First-principles data

Crystal; Space group; System; Functional; Volume per atom [A^3/atom]; experiment
Y3TaO7; Cmcm; -2% biaxial strain in the (010) plane; PET-OMat-S (machine-learned potential); 13.1; unstrained Y3TaO7 (C2221): volume 13.17 Å³/atom (diffraction)